| crystal | symmetry | case | observed | theory | remark | result |
|---|---|---|---|---|---|---|
| chalcopyrite zinc silicon arsenide | I-42d | P_{Si}, in the growth that favours it most | - | r²SCAN with HSE06 band edges | - | defect formation energy at mid-gap 1.19 eV |
| Ag2SnTeSe2 | Cmc21 | F_{Te}, in the growth that favours it most | - | r²SCAN+rVV10 with HSE06 band edges | - | formation energy in the +1 charge state with the Fermi level at the valence band maximum 1.32 eV; formation energy in the -1 charge state with the Fermi level at the valence band maximum 1.80 eV |
| corundum-type indium oxide | - | N_{O} | - | r²SCAN with HSE06 band edges | - | emission FWHM at room temperature for hole capture in charge state -1 0.52 eV |
| BaMgNiF6 | P-31c | (10-11) surface, ending in F over F and Ni, from the bulk band edges | - | r²SCAN+U | - | CBM depth below vacuum 2.00 eV |
| B4 zinc oxide | - | (N_{O} + Na_{Zn}) complex | - | HSE06 hybrid DFT | - | total spin moment for q = +2 2 μB; total spin moment for q = -1 1 μB |
| zinc blende cadmium telluride | - | (Cl_{Te} + P_{Te}) complex | - | HSE06 hybrid DFT | the host may rearrange around Cl_Te–P_Te(+2) | (2+/0) charge transition level above the VBM 0.01 eV; (2+/0) charge transition level below the CBM 1.50 eV |
| P2S7 | P21/c | (010) surface, ending in S over S, S, S and S | - | r²SCAN+rVV10 | - | specific surface energy 0.12 J/m² |
| (111)-oriented ScNiC2 surface | P4/nmm | terminated by C over ScC | - | r2SCAN meta-GGA | - | specific surface energy 1.36 J/m² |
| (001)-oriented ytterbium dicarbide surface | I4/mmm | terminated by C over Yb | - | r2SCAN meta-GGA | - | azimuthally averaged tensile surface stress 1.0 N/m |
| (100)-oriented rock salt calcium telluride surface | Fm-3m | terminated by CaTe over CaTe, from the bulk band edges | CaTe (Fm-3m): electron affinity = 3.53 eV (temperature dependence of conductivity and thermionic emission) | HSE06 hybrid DFT | - | CBM depth below vacuum 2.72 eV |
| (110)-oriented marcasite-type iron diphosphide surface | - | terminated by P over P and 2 Fe, from the bulk band edges | - | r2SCAN meta-GGA | - | CBM depth below vacuum 4.95 eV |
| monoclinic hafnium oxide | P21/c | migration of the O vacancy, ion charge: -2, path: the easiest that leads in all three directions | - | r²SCAN on a learned potential's paths | - | migration energy for three-dimensional diffusion 1.15 eV |